Calculations on ordered Ga0.4Al0.6As in I-4m2 with DFT (r2SCAN) yield a volume per atom of 23 Å^3/atom.
With DFT (PBEsol), we obtain for TiTaC2 in R-3m a volume per atom of 10 Å^3/atom.
With DFT (r2SCAN), we obtain for LiBiO2 in R-3m a volume per atom of 13 Å^3/atom. In the lab, LiBiO2 (Ibam) shows a volume of 14.51 Å³/atom (diffraction).
With DFT (r2SCAN), we obtain for Ir6MoSi6 in P6/mmm (remark: doubtful) a volume per atom of 15 Å^3/atom.